{"compound": "Co2HfSi2 (100) surface", "space_group": "#139", "system": "film 5.6 angstroms in thickness", "method": "WC", "electronic DOS in a window of about ±0.2 eV centered on the Fermi energy [states/eV per atom]": 1.080}
{"compound": "InGaAlBSb4", "space_group": "Cm", "system": "(010) surface, 6.4 Å film", "method": "PET-MAD-S 1.6 (machine-learned potential)", "surface formation energy [J/m2]": 0.5}
{"compound": "In3Al5P8", "space_group": "#8", "system": "mercury replacing aluminum (site 4 of 5), site fraction 1/10", "method": "PBEsol", "remark": "doubtful", "total spin magnetic moment of the cell [μ_B]": 0.332, "largest local spin magnetic moment μ_spin [μ_B]": 0.077}
{"compound": "AuCuSn2", "space_group": "#149", "system": "silver replacing copper (site 1 of 3), doped with 16.7% silver", "method": "r2SCAN", "unit-cell parameter a [angstrom]": 7.389, "unit cell dimension c [angstrom]": 5.373, "mean dopant–neighbour distance over the 8 closest atoms [angstrom]": 2.861, "change in average atomic volume [%]": 1.701}
{"compound": "CoNiGe2", "space_group": "#31", "system": "neutral cobalt vacancy, 32 atoms per supercell, pure elements as reference", "method": "PBE", "ΔEf [eV]": 1.0}
{"compound": "rubidium hexaiodoplatinate (Rb2PtI6)", "space_group": "#225", "system": "(111) face, film 12.9 angstroms in thickness", "method": "LDA", "calculated bandgap [eV]": 0.4, "lab value": "bulk Rb2PtI6 (Fm-3m): band gap = 1.33 eV (powder)"}
{"compound": "HfSn2GeO8", "space_group": "#6", "system": "neutral oxygen vacancy (site 2 of 8), supercell size: 24 atoms", "method": "HSE06@PBE", "remark": "doubtful", "calculated width of the largest electronic gap close to EF [eV]": 1.575}
{"compound": "MoPI", "space_group": "#186", "method": "r2SCAN+rVV10", "electronic DOS in a window of about ±0.2 eV centered on the Fermi energy [states/eV per atom]": 0.300}